Computed values

| crystal | space group | method | result | expt. |
|---|---|---|---|---|
| cubic AlSc₃N | Pm3̄m | DFT-r2SCAN | plasma energy 3.1 eV; root mean square Fermi speed 0.36 ×10⁶ m/s; coupling weighted logarithmic mean phonon energy 30 meV; coupling weighted root mean square phonon energy 34 meV; lambda times mean square phonon energy 220 meV²; phonon energy below which half of lambda lies 28 meV | - |
| NaCl-type YS | - | DFT-r2SCAN | plasma energy 6.9 eV; root mean square Fermi speed 0.92 ×10⁶ m/s; coupling weighted logarithmic mean phonon energy 15 meV; coupling weighted root mean square phonon energy 18 meV; lambda times mean square phonon energy 230 meV²; phonon energy below which half of lambda lies 13 meV | - |
| cubic ZrB₁₂ | Fm3̄m | DFT-r2SCAN | plasma energy 6.6 eV; root mean square Fermi speed 1.18 ×10⁶ m/s; coupling weighted logarithmic mean phonon energy 20 meV; coupling weighted root mean square phonon energy 42 meV; lambda times mean square phonon energy 1300 meV²; phonon energy below which half of lambda lies 14 meV | plasma energy = 5.5 eV (25 K, fit to reflectivity and ellipsometry) |
| hexagonal TiO | P6̄2m | DFT-r2SCAN | plasma energy 1.9 eV; root mean square Fermi speed 0.41 ×10⁶ m/s; coupling weighted logarithmic mean phonon energy 34 meV; coupling weighted root mean square phonon energy 42 meV; lambda times mean square phonon energy 170 meV²; phonon energy below which half of lambda lies 35 meV | - |
| tetragonal Mn₂ScSi₂ | I4/mmm | DFT-PBEsol | plasma energy (carriers by spin, each) 2.1 eV; states at Fermi level (carriers by spin, each) 0.22 per eV per atom; electron phonon coupling lambda (carriers by spin, each) 0.24; transport electron phonon coupling (carriers by spin, each) 0.25 | - |
| hexagonal PtRhMg₄Si₂ | P6̄m2 | DFT-r2SCAN | plasma energy 4.8 eV; root mean square Fermi speed 0.96 ×10⁶ m/s; states of both spins at Fermi level 0.16 per eV per atom; electron phonon coupling lambda 0.17; transport electron phonon coupling 0.17; phonon energy below which half of the transport coupling lies 21 meV | - |
| cubic Laves phase Be₂Ti | - | DFT-PBEsol | plasma energy (carriers by spin, majority) 2.3 eV; states at Fermi level (carriers by spin, majority) 0.26 per eV per atom; electron phonon coupling lambda (carriers by spin, majority) 0.39; transport electron phonon coupling (carriers by spin, majority) 0.43; plasma energy (carriers by spin, minority) 2.4 eV; states at Fermi level (carriers by spin, minority) 0.21 per eV per atom | - |
| Rh2Ge | Pnma | DFT-r2SCAN | plasma energy 3.0 eV; root mean square Fermi speed 0.24 ×10⁶ m/s; states of both spins at Fermi level 0.81 per eV per atom; electron phonon coupling lambda 0.48; transport electron phonon coupling 0.48; phonon energy below which half of the transport coupling lies 16 meV | - |